First-principles data

DFT (PBEsol) predicts that the V(In)⁰ defect (site 1 of 2) in trigonal InGaN2 (P3m1, no. 156) (32 atoms per supercell) (remark: doubtful: the moment doesn't fit the electron count, so bands are partly filled on this k-mesh) has a total spin magnetic moment of the cell of 2.341 Bohr magnetons and a largest atomic spin magnetic moment of 0.429 Bohr magnetons.
revPBE predicts that the Br(Cl) defect (next to 4 Bi, 4 Cl, 4 F and 1 Na) in tetragonal NaBiF2Cl2 (P4mm, no. 99) (substitution level 1/8) has a theoretical largest spacing between adjacent energy levels near the Fermi level of 2.723 eV and a theoretical ε(lowest unoccupied) − ε(highest occupied) of 2.723 eV.
DFT (PBEsol) gives zinc-blende SiC a cell volume per atom of 10.4 Å³/atom. As measured, it has a volume of 10.35 Å³/atom (diffraction).
rev-vdW-DF2 gives Ga substituting for Ge (site 3 of 3) in GeSiC2 (Amm2) (1 in 8) a unit-cell parameter a of 6.729 Å, a cell parameter along the b axis of 6.354 Å, a cell parameter along the c axis of 10.99 Å, an average bond length at the dopant site (3 nearest neighbors) of 1.905 Å and a relative variation of the volume per atom of 0.076 %.
DFT (PBE) gives a (110) film of PdHg (about 11 Å thick, with Fe for the outermost Hg) a workfunction of 4.25 eV.
rev-vdW-DF2 gives the Li(Pd)⁰ defect in Heusler LiPd2Ge (32-atom simulation cell, with respect to the elemental phases) (remark: doubtful: it includes the strain energy of another functional's geometry) an E_form of 0.01 eV.
DFT (r2SCAN) gives Fe substituting for Ni in ThNi2B2C (I4/mmm) (1 in 10) an electronic density of states near the Fermi level (within about 0.4 eV) of 0.483 states/eV per atom.
rev-vdW-DF2 predicts that 3R-NbSe2 has a cell volume per atom of 22.4 Å³/atom. Experiment gives it a volume of 21.62 Å³/atom (diffraction).